DFT results

1. Cd2BeS2Se in No. 44: PET-MAD-S 1.6 (machine-learned potential) E_form -0.89 eV/atom
2. AlBN2 in No. 38: rev-vdW-DF2 E_form -0.95 eV/atom
3. β-MoSi2: MACE-MPA-0 (machine-learned potential) E_form -0.48 eV/atom; vs lab value: MoSi2 (tetragonal, I4/mmm): formation enthalpy -131.8 kJ/mol (298 K)
4. MgCd2CoO4 in No. 8: DFT-PBEsol E_form -1.27 eV/atom
5. SnCO4 in No. 9: DFT-PBE (remark: doubtful: it includes the strain energy of another functional's geometry) E_form -1.11 eV/atom
6. CdHgZn2S4 in No. 156: DFT-PBE E_form -0.58 eV/atom
7. SnSi4Ge5 in No. 44: RPBE (remark: doubtful: it includes the strain energy of another functional's geometry) E_form 0.06 eV/atom
8. Al4TiC4 in No. 164: DFT-PBE E_form -0.25 eV/atom
9. Ga2PAs in No. 46: PET-OMAD-S (machine-learned potential) E_form -0.35 eV/atom
10. Cu3Zn in No. 166: DFT (LDA) E_form -0.03 eV/atom; vs lab value: Cu3Zn (phase not stated): formation enthalpy -30.1 kJ/mol (298 K)
11. TaNb2N3 in No. 139: PET-MAD-S 1.6 (machine-learned potential) E_form -1.13 eV/atom
12. Al4SeS3 in No. 6: SevenNet-l3i5 (machine-learned potential) (remark: doubtful: it relaxed to a cell whose proportions differ from the given one's by over 8%) E_form -0.80 eV/atom
13. Hf2TiO6 in No. 71: DFT-PBEsol (remark: doubtful: it includes the strain energy of another functional's geometry) E_form -3.26 eV/atom
14. W3SnS8 in Imm2: PBE+D3(BJ) E_form -0.63 eV/atom
15. CaSrHfZrO6 in No. 216: DFT-PBEsol E_form -3.33 eV/atom
16. PbNbCSn in R3m: r²SCAN+rVV10 E_form 0.29 eV/atom
17. HfZrGe2O8 in No. 119: r²SCAN+rVV10 (remark: doubtful: it includes the strain energy of another functional's geometry) E_form -2.89 eV/atom
18. LaTi2SbO6 in No. 8: DFT-r2SCAN (remark: doubtful: it includes the strain energy of another functional's geometry) E_form -2.85 eV/atom
19. CuInTe2, two-dimensional (2D) nanosheet: PET-MAD-S 1.6+D3(BJ) (machine-learned potential) E_form -0.10 eV/atom
20. scheelite SrWO4 in No. 88: DFT-PBEsol E_form -2.70 eV/atom; vs lab value: formation enthalpy -1639 kJ/mol, or -2.832 eV/atom (298 K, Barin's thermochemical tables)
21. GaB3SbAs3 in No. 160: DFT-PBEsol E_form 0.19 eV/atom
22. HgSnSb2Te5 in No. 156: SevenNet-0 (machine-learned potential) (remark: doubtful: it includes the strain energy of another functional's geometry) E_form -0.17 eV/atom
23. TiSiO4 in No. 109: DFT-PBE E_form -2.75 eV/atom
24. Ga3AlP2N2 in No. 156: optB88-vdW (remark: doubtful: it includes the strain energy of another functional's geometry) E_form -0.34 eV/atom